Calculated properties

| Compound | Space group | System | Theory | Remark | ω_max(Γ) [1/cm] | expt. |
|---|---|---|---|---|---|---|
| wurtzite magnesium telluride | - | under biaxial strain of +2.4% in the (11-20) plane, other dimensions fixed | PBE | without LO-TO splitting | 241 | - |
| Ni9PdFeMn | No. 99 | - | PET-OMat-S (machine-learned potential) | without LO-TO splitting | 280 | - |
| thorium dioxide (ThO2) | No. 141 | - | r²SCAN | without LO-TO splitting | 500 | ThO2 (Fm-3m): highest zone-centre phonon = 466 cm⁻¹ (by Raman spectroscopy, on a single crystal) |
| diamond-cubic germanium | - | - | WC | without LO-TO splitting | 286 | highest zone-centre phonon = 301 cm⁻¹ (diamond type, Raman scattering) |
| fluorite-type lutetium dihydride | - | ε_biax = -3% in the (001) plane | WC | without LO-TO splitting | 1261 | unstrained LuH2 (Fm-3m): highest zone-centre phonon = 1200 cm⁻¹ (powder, Raman spectroscopy) |
| Ga2GeSiO7 | No. 8 | - | SevenNet-0 (machine-learned potential) | without LO-TO splitting | 1008 | - |
| HfZrBa2O6 | No. 123 | - | PBEsol | without LO-TO splitting | 734 | - |
| Al2InSc3N6 | No. 156 | - | PET-OMAD-S (machine-learned potential) | without LO-TO splitting | 685 | - |
| AlYLa2O6 | No. 156 | - | PBE | without LO-TO splitting | 666 | - |
| NbTaAl4 | Imma | - | MACE-MPA-0 (machine-learned potential) | without LO-TO splitting | 349 | - |
| ordered Ta0.5Nb0.5Sb | No. 44 | - | PBEsol | without LO-TO splitting | 243 | - |
| Al4NPAs2 | R3m | - | GFN1-xTB (tight binding) | without LO-TO splitting | 567 | - |